First-principles data

IrCoNiSi6 (space group I4mm, No. 107), at 3 gigapascals | MACE-MPA-0 (machine-learned potential) | volume per atom 13.7 Å³/atom
4H-Au (space group P63/mmc, No. 194), P63/mmc before relaxation | EAM (force field) | volume per atom 17.0 Å³/atom [experimental value: Au (Fm-3m): volume 16.96 Å³/atom (diffraction)]
Ga4Sb3Bi (space group P-4m2, No. 115) | DFT-PBE | volume per atom 30.8 Å³/atom
GaIn5N6 (space group P3m1, No. 156), uniaxially strained by -1.2% along [0001] | DFT-PBEsol | volume per atom 14.7 Å³/atom
Sr2OCl2 (space group Cmmm) | DFT-PBEsol | volume per atom 23.3 Å³/atom
MoReS4 (space group P-6m2), at 2 GPa | PBE+D3(BJ) | volume per atom 16.4 Å³/atom
cubic Ag2O (space group Pn-3m), +1.5% uniaxial strain along [110] | PET-MAD-S 1.6 (machine-learned potential) | volume per atom 18.0 Å³/atom [experimental value: unstrained Ag2O (Pn-3m): volume 17.50 Å³/atom (diffraction)]
Cs2RbAgF6 (space group Fm-3m) | PBE+D4 | volume per atom 21.7 Å³/atom